DFT results

| compound | symmetry | case | functional | remark | result | expt. |
|---|---|---|---|---|---|---|
| monoclinic Hg4SeTe2S | Pm | Pm order with 62% unlike pairs | DFT-PBEsol | - | volume 30.8 Å³/atom | - |
| tetragonal Sr2HfTiO6 | P4/mmm | -1% biaxial strain in the (001) plane | DFT-PBEsol | - | volume 12.6 Å³/atom | - |
| trigonal GeBi4Te7 | P-3m1 | -0.75% uniaxial strain along [1-100] | HSE06@PBE | - | theoretical band gap 0.69 eV | unstrained GeBi4Te7 (P-3m1): band gap = 0.21 eV (powder, temperature dependence of resistivity in the intrinsic region) |
| CaCl2-type CaBr2 | - | -1.2% biaxial strain in the (100) plane | vdW-DF-cx | - | average electron effective mass 0.81 mₑ | - |
| SrPbTi2O6 | P4/mmm | +2.25% biaxial strain in the (001) plane | DFT-PBEsol | - | strain component in the direction normal to (001) -1.446 % | - |
| tetragonal Fe3Pd4Pt | I4/mmm | - | EAM (force field) | - | bulk modulus B0 184 GPa | - |
| trigonal Ga3Al5As8 | P3m1 | P3m1 order with 12% unlike pairs | PBEsol+D3(BJ) | doubtful: it includes the strain energy of another functional's geometry | heat of formation -0.31 eV per atom | - |
| Ta6CN2 | C2/m | +2.4% biaxial strain in the (001) plane | DFT-PBEsol | - | volume 13.6 Å³/atom | - |
| Li2TaPO6 | P4/m | - | DFT-PBE | - | Hill shear modulus 132.1 GPa; Young's modulus (Voigt–Reuss–Hill average) 318.9 GPa; C11 329.2 GPa; C12 130.9 GPa; C13 73.00 GPa | - |
| tetragonal Pb3HfTi2O9 | P4mm | - | DFT-PBEsol | - | theoretical band gap 1.77 eV | - |
| MoSSe | P-6m2 | - | DFT (LDA) | - | theoretical band gap 0.67 eV | MoSSe (P3m1): optical gap = 1.78 eV (film, 1 layer, 0 K, photoluminescence of the neutral exciton) |
| TaNbO5 | Immm | - | DFT-PBE | - | volume 14.1 Å³/atom | - |
| w-BN | P63mc | -1.5% uniaxial strain along [0001] | DFT-PBE | - | volume 5.9 Å³/atom | unstrained BN (F-43m): volume = 5.91 Å³/atom (diffraction) |
| orthorhombic SnSi2O6 | C222 | -1.5% biaxial strain in the (100) plane | DFT-PBE | doubtful | directionally averaged hole effective mass (harmonic mean) 2.812 mₑ | - |
| monoclinic MnPbS2 | C2/m | - | DFT (LDA) | - | theoretical band gap 0.41 eV | - |
| tetragonal NaLaAu4O8 | I-4 | - | MACE-MPA-0+D3(BJ) (machine-learned potential) | - | lowest optical-branch frequency at the BZ center (negative for an imaginary mode) 92.02 cm⁻¹ | - |
| orthorhombic NbTiSi2 | Cmmm | - | PET-OMAD-S (machine-learned potential) | - | Hill shear modulus 57.58 GPa; Young's modulus (Voigt–Reuss–Hill average) 152.8 GPa; Poisson's ratio (Hill) 0.327; polycrystalline longitudinal sound velocity 6.399 km/s; aggregate shear-wave velocity VS 3.247 km/s; Debye temperature (elastic) 439.6 K | - |
| V6PtPd | P4/mmm | +0.5% biaxial strain in the (001) plane | DFT-PBE | - | mean density of states in a window of roughly ±0.2 eV centred on EF 1.317 states/eV per atom; strain-induced change in total energy 0.420 meV per atom; mean in-plane normal stress in the tension-positive convention 0.916 GPa | - |
| trigonal SnSiGe2 | P3m1 | -1.5% uniaxial strain along [1-100] | GFN1-xTB (tight binding) | - | strain-induced change in total energy 1.269 meV per atom; tension-positive uniaxial stress -1.069 GPa | - |
| rock-salt ScN | Fm-3m | - | DFT-PBEsol | - | mean density of states in a window of roughly ±0.2 eV centred on EF 0.025 states/eV per atom | - |
| Mo2GaC MAX phase | - | -1.2% biaxial strain in the (11-20) plane | DFT (r2SCAN) | - | a-axis lattice constant 3.045 Å; c-axis length 12.91 Å; mass density 8.664 g cm⁻³; mean distance to the closest neighbouring atom 2.253 Å; smallest first-neighbour distance of gallium 2.720 Å; distance from Ga to its farthest first-shell neighbor 3.099 Å | unstrained Mo2GaC (P63/mmc): a = 3.01, c = 13.18 Å (powder), density = 8.79 g/cm³ (theoretical density from lattice parameters) |
| VNbS4 | - | 2D sheet, +1% uniaxial strain along a shortest lattice vector | DFT (LDA) | doubtful | strain-induced change in total energy 0.982 meV per atom; uniaxial stress (tension positive) 0.965 N/m | - |
| rhombohedral Rb2Cs2PBr | R-3m | - | DFT (LDA) | - | volume 44.5 Å³/atom | - |
| CdPTe3 | C2/m | - | PBE+D3(BJ) | - | smallest first-neighbour distance of cadmium 2.999 Å; distance from Cd to its farthest first-shell neighbor 3.019 Å | - |